Simulation summary

PBEsol run on Hg2Zn4S5Se [R3m], +1% biaxial strain parallel to (0001) (remark: without LO-TO splitting) finished: ω_max(Γ) = 328 cm-1
PBEsol run on intermetallic Ir4Ni [R-3m], -1% biaxial strain parallel to (0001) (remark: without LO-TO splitting) finished: ω_max(Γ) = 265 cm-1
SevenNet-l3i5 (machine-learned potential) run on intermetallic Ta2MoPt [Fm-3m] (remark: without LO-TO splitting) finished: ω_max(Γ) = 109 cm-1
HSE06 run on zinc telluride (ZnTe) [P3m1] (remark: without LO-TO splitting) finished: ω_max(Γ) = 203 cm-1 [observed: ZnTe (zinc blende, F-43m): highest zone-centre phonon 177 cm⁻¹ (single crystal, 300 K, off-resonance Raman)]
PBEsol run on barium iridium bromide BaIrBr6 [R-3m] (remark: without LO-TO splitting) finished: ω_max(Γ) = 226 cm-1
PBEsol run on ordered Al0.25Ga0.75P0.75As0.25 [R3m] (remark: without LO-TO splitting) finished: ω_max(Γ) = 439 cm-1
r²SCAN run on cadmium tin telluride CdSn3Te4 [P4/mmm] (remark: without LO-TO splitting) finished: ω_max(Γ) = 114 cm-1
HSE12s run on HfTiGe [I4/mmm] (remark: without LO-TO splitting) finished: ω_max(Γ) = 348 cm-1
HSE06+D3(BJ) run on C2H3AgClN [P21/m], P = 3 GPa (remark: without LO-TO splitting) finished: ω_max(Γ) = 3164 cm-1
r²SCAN run on yttrium scandium tungsten oxide YSc5WO12 [P1], +2% biaxial strain parallel to (001) (remark: without LO-TO splitting) finished: ω_max(Γ) = 821 cm-1
HISS run on intermetallic IrAl5 [Pmmm], +2.4% biaxial strain parallel to (010) (remark: without LO-TO splitting) finished: ω_max(Γ) = 406 cm-1
r²SCAN run on ordered Ga0.25In0.75Sb0.75As0.25 [Pmm2] (remark: without LO-TO splitting) finished: ω_max(Γ) = 217 cm-1